Formula & Space group & Theory & V/N [Å³/atom] & experiment \\
\hline
Ca2Mn3O8 & #12 & DFT (r2SCAN) & 11.5 & volume = 11.53 Å³/atom (diffraction) \\
zinc-blende SiGe & F-43m & optB86b-vdW & 22.0 & - \\
zinc-blende aluminium antimonide & - & MACE-MPA-0 (machine-learned potential) & 29.9 & volume = 28.86 Å³/atom (diffraction) \\
Pb4TeSe3 & #12 & DFT (PBE) & 31.9 & - \\
AlGaSb2 & #115 & PET-OMat-S (machine-learned potential) & 30.1 & - \\
TiMoCu2 & #31 & DFT (PBE) & 14.0 & - \\
HfSnS4 & #10 & PBE+D3(BJ) & 22.2 & - \\
MgZnSSe & #24 & PET-OMat-S+D3(BJ) (machine-learned potential) & 22.5 & - \\